According to LDA, AlGaN₂ (P4̄m2) has a volume per atom of 10.7 A^3/atom. At the rev-vdW-DF2 level, Ge₂Sc₂Se₅ (P3̄m1) shows a volume per atom of 23.5 A^3/atom. At the PET-OMat-S (machine-learned potential) level, titanium monoaluminide (P3̄m1) shows a volume per atom of 16.8 A^3/atom. At the rev-vdW-DF2 level, ZrSnS₄ (P2/m) shows a volume per atom of 22.9 A^3/atom. According to PBEsol, Ga₁₂Ir₃Co (Amm2) has a volume per atom of 16.9 A^3/atom. According to PBEsol+D3(BJ)-ATM, Al₄GaPAs₄ (R3m) has a volume per atom of 21.8 A^3/atom. According to LDA, NiPtS₂ (R3m) has a volume per atom of 15.2 A^3/atom. According to PBE, Ru₃ScZr₂P₃ (Amm2) has a volume per atom of 15.3 A^3/atom. At the rev-vdW-DF2 level, CdPTe₃ (R3̄) shows a volume per atom of 30.1 A^3/atom. According to PET-OMat-S (machine-learned potential), Ni₂Fe₃ (C2/m) has a volume per atom of 11.4 A^3/atom. At the PET-OMAD-S (machine-learned potential) level, GaAl₃O₆ (Cm) shows a volume per atom of 9.8 A^3/atom. According to PET-OMat-S (machine-learned potential), Nb₃HfN₄ (Imm2) has a volume per atom of 11.1 A^3/atom. When Ag (P63/mmc) is measured, the volume is 18.04 Å³/atom (diffraction). At the EAM (force field) level, 4H-metallic silver shows a volume per atom of 17.2 A^3/atom. According to PET-MAD-S 1.6+D3(BJ) (machine-learned potential), Al₂InBP₄ (P3m1) has a volume per atom of 19.3 A^3/atom. At the PET-MAD-S 1.6 (machine-learned potential) level, TiNbRu2 (Fm-3m) shows a volume per atom of 15.4 A^3/atom. According to PET-OMat-S (machine-learned potential), Cu₃Au₂ (C2/m) has a volume per atom of 14.4 A^3/atom. In the lab, GaFe3 (Pm-3m) shows a volume of 12.45 Å³/atom (diffraction). At the PET-OMat-S (machine-learned potential) level, L12 GaFe₃ (Pm3̄m) shows a volume per atom of 12.2 A^3/atom. As measured, NaBr (Fm-3m) has a volume of 26.65 Å³/atom (305 K, diffraction). According to MACE-MPA-0 (machine-learned potential), B1 sodium bromide has a volume per atom of 27.6 A^3/atom. According to PET-OMat-S (machine-learned potential), zinc silicon diphosphide (P3m1) has a volume per atom of 19.6 A^3/atom. At the PBEsol level, Al₄CuZnO₈ (F4̄3m) shows a volume per atom of 9.5 A^3/atom. According to PBE, α-ScHO2 (Pnma) has a volume per atom of 10.1 A^3/atom. According to SevenNet-0 (machine-learned potential), zinc metagermanate (C2/m) has a volume per atom of 11.7 A^3/atom. At the PBEsol level, In₆P₃Sb₂As (Cm) shows a volume per atom of 28.8 A^3/atom. According to PBE+D3(BJ), InGaSe2 (P-3m1) has a volume per atom of 26.9 A^3/atom.